rev-vdW-DF2 run on Ta₅Se₂ in I4/mmm, #139 finished: V/N = 18.8 Å³/atom
HSE06 run on Na₄Sn₅O₁₂ in P-1, #2 finished: V/N = 14.1 Å³/atom
r²SCAN run on YZr₂Sn in I4/mmm, #139 finished: V/N = 24.3 Å³/atom
r²SCAN run on Rb₃MnO₃ in P2₁/c, #14 finished: V/N = 20.2 Å³/atom
r²SCAN run on Pr₆N₅ in C2/m, #12 finished: V/N = 19.5 Å³/atom
r²SCAN run on CaHfN2 in R-3m finished: V/N = 13.0 Å³/atom
r2SCAN+rVV10 run on NaTl₃Th₂Te₆ in C2/m, #12 finished: V/N = 36.1 Å³/atom
r²SCAN run on AgHg2InTe4 in I-42m finished: V/N = 34.8 Å³/atom
r²SCAN run on La₄Rh₃Si in Pmm2, #25 finished: V/N = 24.4 Å³/atom
HSE06 run on NdGaO3 in Pnma finished: V/N = 11.6 Å³/atom; vs observed: volume = 11.44 Å³/atom (diffraction)
r²SCAN run on BiTiNbO₆ in Pna2₁, #33 finished: V/N = 12.3 Å³/atom
r²SCAN run on Mg3ZnN in Pm-3m finished: V/N = 15.3 Å³/atom
r²SCAN run on FeRh₃ in P6₃/mmc, #194 finished: V/N = 13.5 Å³/atom
HSE06 run on Hg2ZnTe3 in Cc finished: V/N = 33.0 Å³/atom
r²SCAN run on Ag₂GeO₃ (silver metagermanate) in Cmc2₁, #36 finished: V/N = 14.6 Å³/atom
HSE06+D3 run on SiTe2 in I-42d finished: V/N = 30.6 Å³/atom
r²SCAN run on Ta₂Au in Fmmm, #69 finished: V/N = 17.6 Å³/atom
r2SCAN+U run on Mn₄Ta₂O₉ in P-3c1, #165 finished: V/N = 11.7 Å³/atom
r2SCAN+rVV10 run on Nb₈Fe in R-3, #148 finished: V/N = 17.1 Å³/atom
r²SCAN run on MnFeGa₂ in Fm-3m, #225, no spin finished: V/N = 11.9 Å³/atom
r²SCAN run on D019 WIr3 in P63/mmc finished: V/N = 14.4 Å³/atom; vs observed: volume = 14.35 Å³/atom (diffraction)
r²SCAN run on NdInO3 in Pnma finished: V/N = 13.7 Å³/atom
r2SCAN+rVV10 run on LaCuTeS in P2₁/c, #14 finished: V/N = 23.4 Å³/atom; vs observed: volume = 23.46 Å³/atom (153 K, diffraction)
r²SCAN run on zeta-Fe2N-type ditungsten carbide finished: V/N = 12.4 Å³/atom